Simulation summary

Compound & Space group & Case & measured & Functional & Remark & Result \\
\hline
Ag2GeTe3 & Cmc21, no. 36 & - & - & GGA-PBEsol & - & Voigt–Reuss–Hill shear modulus 14.45 GPa; modulus of elasticity (Hill average) 39.36 GPa; Poisson's ratio from the Hill-averaged bulk and shear moduli 0.362; longitudinal sound speed in the polycrystalline material 3.301 km s⁻¹; transverse wave speed c_T in a polycrystalline solid 1.535 km s⁻¹; elastic-constant Debye temperature T_D 165.1 K \\
Y3CuSnS7 & P63, no. 173 & (0001)-plane biaxial strain: +3% & - & r²SCAN & - & cell volume per atom 22 Å³/atom \\
Pb2Zn3S3Se2 & R3m & - & - & HISS+SOC & - & cell volume per atom 26 Å³/atom \\
α-germanium selenide & Pnma, no. 62 & uniaxially strained by -1% along [010] & unstrained GeSe (orthorhombic layered, Pnma): smallest direct gap = 1.21 eV (300 K, photoreflectance) & rVV10 & - & computed minimum direct band gap 0.968 eV \\
CrMo2Pt6Zn3 & Cmmm & - & - & vdW-DF & not the ground state; doubtful: it includes the strain energy of another functional's geometry & enthalpy of formation -0.4 eV/atom \\
B2PN & I-42d & - & - & r²SCAN & doubtful & effective mass of electrons 0.37 m_0 \\
chalcopyrite AgInSe2 & I-42d & - & formation enthalpy = -241.8 kJ/mol & r2SCAN+SOC & doubtful: it includes the strain energy of another functional's geometry & enthalpy of formation -0.5 eV/atom \\
TbMn2Si2 & I4/mmm, no. 139 & - & ordered moment = 8.9 μB (for Tb, 4.2 K, neutron powder diffraction) & GGA-PBEsol & not the ground state & density of states within about 0.4 eV of the Fermi energy 1.757 states/eV per atom; spin polarisation near the Fermi level -69.46 %; largest atomic spin magnetic moment 5.932 μB \\
Sc2InS & R-3m, no. 166 & - & - & PET-OMat-S (machine-learned potential) & - & compression modulus 72 GPa \\
InGaS3 & Cmc21, no. 36 & uniaxially strained by -3% along [100] & unstrained InGaS3 (P61): band gap = 2.73 eV (imaging spectroscopic ellipsometry) & SG4 & - & computed minimum direct band gap 1.923 eV \\
Cr6N & P-31m & - & - & GGA-PBEsol & - & compression modulus 278 GPa \\
BaSrIn4O8 & Pm, no. 6 & - & - & r2SCAN+D3(BJ) & doubtful: it includes the strain energy of another functional's geometry & enthalpy of formation -2.2 eV/atom \\